Simulation summary

M08-HX gives PbCO<sub>3</sub> (lead carbonate) in #59 (constrained to the BaCO<sub>3</sub> lattice) a theoretical lowest direct bandgap of 7.988 eV. When unstrained PbCO3 (Pnma) is measured, the band gap is 4.4 eV.
r2SCAN meta-GGA predicts that V2GaC in P63/mmc (+1% uniaxial strain along [1-100]) has a lattice parameter c of 12.74 Å, a D<sub>calc</sub> of 6.435 g cm⁻³, an avg. NN distance r<sub>NN</sub> of 2.180 Å, a minimum first-shell coordination distance d<sub>min</sub> of Ga of 2.692 Å, a longest Ga bond length in the first coordination shell of 2.939 Å and an average lateral strain of -0.220 %. Measurements on unstrained V2GaC (P63/mmc) find a = 2.937, c = 12.875 Å (295 K, powder XRD) and a density of 6.39 g/cm³ (theoretical density from lattice parameters).
evGW@r2SCAN predicts that Li<sub>8</sub>SnGeO<sub>8</sub> in #38 has a theoretical VBM–CBM gap of 6.80 eV.
HSE06 hybrid DFT predicts that BaPdPO6 in P312 has a theoretical VBM–CBM gap of 0.00 eV.
HSE06 hybrid DFT predicts that Mn<sub>4</sub>Rh<sub>4</sub>Ir<sub>3</sub>RuSi<sub>4</sub> in #215 has a theoretical VBM–CBM gap of 0.00 eV.
WC predicts that BaCu<sub>2</sub>O<sub>2</sub> in #141 has a theoretical lowest direct bandgap of 1.438 eV.
r2SCAN meta-GGA predicts that CaSe2 in C2/c (remark: doubtful) has a hole conductivity effective mass (directional harmonic mean) of 0.966 m_0.
GGA-PBEsol predicts that NiTiO<sub>3</sub> (nickel(II) titanate) in #148 has a cell volume per atom of 9.9 Å^3/atom.
CHGNet 0.3.0+D3(BJ) (machine-learned potential) gives beta-oxygen (remark: doubtful: it relaxed to a cell whose proportions differ from the given one's by over 8%) a cell volume per atom of 21.0 Å^3/atom.
DFT-LDA gives Na<sub>3</sub>TeF in #221 (+1.5% equibiaxial strain in (001), other strain components zero) an electron band mass of 0.22 m_0.
optB88-vdW predicts that 211 MAX phase Hf<sub>2</sub>AlC has a N(E) within ~0.2 eV of E<sub>F</sub> of 0.281 states/eV per atom.
r2SCAN meta-GGA gives In<sub>4</sub>AlN<sub>4</sub>As in #160 (+2.4% [0001] uniaxial strain) a theoretical VBM–CBM gap of 0.00 eV.
mBEEF gives SrRuFeO<sub>6</sub> in #163 (under biaxial strain of -1.5% in the (0001) plane) a magnetic moment per atom of 0.67 μ_B/atom.
GGA-PBEsol predicts that Hf<sub>2</sub>ZrSiO<sub>8</sub> in #35 has a formation energy per atom of -3.29 eV atom⁻¹.
DFT-LDA gives Pb<sub>3</sub>SSe<sub>2</sub> in #164 (under biaxial strain of -1.5% in the (0001) plane) a cell volume per atom of 25.8 Å^3/atom.
SevenNet-0 (machine-learned potential) predicts that MgZnO2 in C2/m has a cell volume per atom of 9.9 Å^3/atom.